DFT results

| formula | space group | system | functional | result | expt. |
|---|---|---|---|---|---|
| Sn₆Si₃Ge | R3m, #160 | +0.5% uniaxial strain parallel to [11-20] | DFT-r2SCAN | cell length a 4.345 Å; length of lattice vector c 53.26 Å; mass density 4.955 g cm⁻³; nearest-neighbor distance averaged over all atoms 2.591 Å; d_min(Sn–first shell) 2.594 Å; longest Sn bond length in the first coordination shell 2.846 Å | - |
| monoclinic Cu2GeS3 | Cc | +1.6% uniaxial strain along [001] | DFT-r2SCAN | cell length a 6.432 Å; lattice constant b 11.14 Å; length of lattice vector c 6.547 Å; mass density 4.452 g cm⁻³; nearest-neighbor distance averaged over all atoms 2.251 Å; d_min(Cu–first shell) 2.281 Å | Cu2GeS3 (Cc): a = 6.44, b = 11.32, c = 6.43 Å (on the paper's own axes); unstrained Cu2GeS3 (Cc): density 4.36 g/cm³ |
| Na₂CaPbCl₆ | R3, #146 | - | DFT-r2SCAN | cell length a 7.077 Å; length of lattice vector c 18.99 Å; mass density 3.061 g cm⁻³; nearest-neighbor distance averaged over all atoms 2.756 Å; average distance between Na and its 6 nearest neighbours 2.815 Å | - |
| Ti₃Ru | Immm, #71 | +1% (001) biaxial strain | DFT-r2SCAN | cell length a 3.130 Å; lattice constant b 4.529 Å; length of lattice vector c 8.954 Å; mass density 6.401 g cm⁻³; nearest-neighbor distance averaged over all atoms 2.615 Å; d_min(Ti–first shell) 2.569 Å | - |
| In₂Al₂As₃Sb | R3m, #160 | - | DFT-r2SCAN | cell length a 4.238 Å; length of lattice vector c 41.84 Å; mass density 4.824 g cm⁻³; nearest-neighbor distance averaged over all atoms 2.546 Å | - |
| ZrAl₂Si | I4/mmm, #139 | - | DFT-r2SCAN | cell length a 3.840 Å; length of lattice vector c 9.033 Å; mass density 4.321 g cm⁻³; nearest-neighbor distance averaged over all atoms 2.715 Å | - |
| Hf₂ZrTiN₄ | Pmmm, #47 | - | DFT-r2SCAN | cell length a 3.166 Å; lattice constant b 4.487 Å; length of lattice vector c 6.330 Å; mass density 10.20 g cm⁻³; nearest-neighbor distance averaged over all atoms 2.212 Å | - |
| NaRb2TlF6 | R-3 | -2.25% biaxial strain in the (0001) plane | DFT-r2SCAN | cell length a 6.090 Å; length of lattice vector c 15.54 Å; mass density 5.115 g cm⁻³; nearest-neighbor distance averaged over all atoms 2.332 Å; d_min(Na–first shell) 2.212 Å; longest Na bond length in the first coordination shell 2.212 Å | - |